First-principles data

| Formula | Symmetry | Case | lab value | Theory | Result |
|---|---|---|---|---|---|
| wurtzite indium monophosphide | P6_3mc | - | InP (P63mc): band gap = 1.42 eV (nanostructure, 300 K, photoluminescence) | GW (G₀W₀@PBE) | computed E_gap 0.96 eV |
| NiCo2RuSi8 | P4/mmm | 4 GPa | - | DFT (PBEsol) | volumetric change -2.052 % |